When the (100) surface plane of tetragonal Co₂ZrSi₂ (I4/mmm) (3.7 Å thick film) is calculated with PBE (remark: doubtful: it includes the strain energy of another functional's geometry), the surface energy is 2.36 J m-2.
When monoclinic CsCrP₂Te₇ (C2) is calculated with PBE, the a-axis lattice constant is 10.24 Å, the length of lattice vector b is 11.15 Å, the lattice parameter c is 7.773 Å, the crystal density is 4.285 g/cm^3, the mean NN distance is 2.674 Å and the ∠(a, c) of the conventional cell is 95.34 degrees.
We ran PBE on the (010) surface plane of orthorhombic MgZnO₂ (Pmc2₁) (11.4 Å thick film) and found that its surface energy is 0.91 J m-2.
When the (010) surface plane of orthorhombic IrCo₂Al (Immm) (8.2 Å thick film) is calculated with PET-OMat-S (machine-learned potential), the surface energy is 1.92 J m-2.
When monoclinic KSbS₂ (C2/c) is calculated with r2SCAN, the computed lowest direct bandgap is 1.885 eV. Experiment gives it a band gap of 1.67 eV (polycrystal, 300 K, database entry flagged as not calculated).
We ran PBE on the (11-20) surface plane of rhombohedral Mg₄SiGe (R-3m) (6.8 Å thick film) and found that its surface energy is 0.83 J m-2.
We ran r2SCAN+SOC on the (110) surface plane of orthorhombic HfTiGe₂Si₂ (F222) (6.5 Å thick film) (remark: doubtful: it includes the strain energy of another functional's geometry) and found that its surface energy is 1.51 J m-2.
We ran PBE on cubic AlIn₃ (Pm-3m) (remark: doubtful) and found that its density of states within about 0.4 eV of the Fermi energy is 0.499 states/eV per atom.
We ran PBE+D3(BJ) on a 2D form of monoclinic MoReS₄ (C2/m) (1-layer slab) and found that its work function φ is 4.50 eV.
When the (100) surface plane of orthorhombic PtGe₂ (Pnnm) (8.7 Å thick film) is calculated with CHGNet 0.3.0 (machine-learned potential), the surface energy is 0.81 J m-2.
We ran SCAN on Heusler VMn₂Al (remark: doubtful) and found that its density of states within about 0.4 eV of the Fermi energy is 0.441 states/eV per atom, its near-EF spin polarization is 9.26 % and its maximum local spin moment is 3.285 μB. Experiment gives it an ordered moment of 1.5 μB (for Mn, give or take 0.3, by neutron diffraction).
We ran PBE on cubic K₂TaNbO₆ (Fm-3m) and found that its a-axis lattice constant is 8.054 Å.
We ran PBEsol on the (11-20) surface plane of rhombohedral AgCuAl₂ (R3m) (8.6 Å thick film) and found that its work function φ is 3.93 eV.
When Hf_K in tetragonal KCu₄Se₃ (P4/mmm) (substituted fraction x = 1/4) is calculated with PBEsol, the density of states within about 0.4 eV of the Fermi energy is 0.244 states/eV per atom.
We ran LDA on the (010) surface plane of orthorhombic InSc₂N₃ (Immm) (9.1 Å thick film) and found that its E_vac − E_CBM is 3.38 eV.
When the (001) surface of beta-SnF2 (P212121) (8.2 Å film) is calculated with HSE06@PBE (remark: doubtful: the cells may differ in a second way, such as a distortion that only some of them made, so their differences needn't come from the stated change), the E_vac − E_CBM is 1.87 eV.